First-principles data

DFT-PBEsol run on PdCdSi in Fmmm finished: volume = 16.7 Å³ per atom
DFT-PBE run on rhombohedral SrAsFeMnO6 in R3 (remark: not the ground state) finished: volume = 12.3 Å³ per atom
DFT-PBEsol run on orthorhombic Ru5CuAl6 in Cmmm, -1.2% uniaxial strain parallel to [001] finished: volume = 13.1 Å³ per atom
DFT-PBEsol run on MnFeCo3Pt3 in R-3m finished: volume = 12.8 Å³ per atom
SevenNet-l3i5 (machine-learned potential) run on hexagonal epsilon-niobium nitride, P63/mmc (form 1) before relaxation finished: volume = 11.1 Å³ per atom [observed: NbN (Fm-3m): volume = 10.52 Å³/atom (diffraction)]
PET-OMAD-S (machine-learned potential) run on pyrochlore cadmium pyroantimonate finished: volume = 12.5 Å³ per atom
CHGNet 0.3.0 (machine-learned potential) run on orthorhombic Mg2CrSeO8 in Amm2 finished: volume = 12.7 Å³ per atom
DFT (r2SCAN) run on orthorhombic KNbWO6 in Imma finished: volume = 15.4 Å³ per atom
PET-OMat-S+D3(BJ) (machine-learned potential) run on B3 aluminum arsenide, +0.75% (001) biaxial strain finished: volume = 22.9 Å³ per atom [observed: unstrained AlAs (F-43m): volume = 22.67 Å³/atom (diffraction)]
GFN1-xTB (tight binding) run on SiGe2C in P-4m2, +0.5% uniaxial strain along [100] finished: volume = 18.0 Å³ per atom
MACE-MPA-0+D3(BJ) (machine-learned potential) run on cubic potassium hexabromoselenate (K2SeBr6) in Fm-3m, +1% uniaxial strain parallel to [111] finished: volume = 32.4 Å³ per atom [observed: unstrained K2SeBr6 (Fm-3m): volume = 30.91 Å³/atom (diffraction)]
MACE-MPA-0 (machine-learned potential) run on tetragonal GeY2S4 in I-4m2, +1.5% uniaxial strain parallel to [001] finished: volume = 24.2 Å³ per atom
DFT-PBEsol run on orthorhombic In2GaNAs2 in Imm2 finished: volume = 21.4 Å³ per atom
DFT (LDA) run on tetragonal magnesium oxide (MgO) in P4_2/mnm finished: volume = 12.3 Å³ per atom [observed: MgO (Fm-3m): volume = 9.34 Å³/atom (296 K, diffraction)]
DFT (r2SCAN) run on bcc indium finished: volume = 26.6 Å³ per atom [observed: In (I4/mmm): volume = 26.14 Å³/atom (diffraction)]
MACE-MPA-0 (machine-learned potential) run on hexagonal PdRuSi in P-62m, +2% (0001) biaxial strain finished: volume = 14.0 Å³ per atom
DFT (r2SCAN) run on orthorhombic vanadium monoselenide (VSe) in Cmcm finished: volume = 18.4 Å³ per atom [observed: VSe (P63/mmc): volume = 16.59 Å³/atom (diffraction)]
PET-OMat-S (machine-learned potential) run on trigonal WVC2 in P3m1 finished: volume = 12.2 Å³ per atom
PET-OMAD-S (machine-learned potential) run on B2 CoAl in Pm-3m, at 6 GPa finished: volume = 10.9 Å³ per atom
PET-OMat-S (machine-learned potential) run on rhombohedral FeCoSi4 in R-3m finished: volume = 13.0 Å³ per atom
MS2 run on SnSi7 in P-43m, +0.5% biaxial strain in the (001) plane finished: volume = 21.7 Å³ per atom
DFT-PBE run on fcc aluminum, -1% (001) biaxial strain finished: volume = 16.1 Å³ per atom [observed: unstrained Al (Fm-3m): volume = 16.41 Å³/atom (diffraction)]
PBE+D3(BJ) run on monoclinic Ta2WS6 in Cm, -1% (001) biaxial strain finished: volume = 17.8 Å³ per atom
r2SCAN+D3(BJ) run on hexagonal AlBNAs in P-6m2 finished: volume = 16.8 Å³ per atom
revPBE run on zinc-blende GaBi in F-43m, -3% biaxial strain in the (110) plane finished: volume = 33.0 Å³ per atom
MACE-MPA-0 (machine-learned potential) run on monoclinic NaVS2 in C2/m finished: volume = 18.0 Å³ per atom [observed: NaVS2 (R3m): volume = 16.98 Å³/atom (diffraction)]
DFT-PBE run on hexagonal Mn2CuCoGe2 in P-6m2, -0.8% uniaxial strain parallel to [1-100] finished: volume = 12.8 Å³ per atom
revPBE+D3(BJ) run on NaInSe2 in R-3m, +1.2% uniaxial strain along [1-100] finished: volume = 23.7 Å³ per atom [observed: unstrained NaInSe2 (R-3m): volume = 23.79 Å³/atom (diffraction)]
PW91 run on K2TaNbO6 in R3m finished: volume = 13.1 Å³ per atom
DFT-PBEsol run on tetragonal Sr2TiNbO6 in I4/m finished: volume = 12.4 Å³ per atom
DFT-PBEsol run on tetragonal BaYMn2O5 in P4/mmm, non-spin-polarized finished: volume = 11.5 Å³ per atom [observed: BaYMn2O5 (P4/nmm): volume = 13.08 Å³/atom (diffraction)]
WC run on hcp vanadium in P6_3/mmc finished: volume = 13.5 Å³ per atom [observed: V (Im-3m): volume = 13.83 Å³/atom (diffraction)]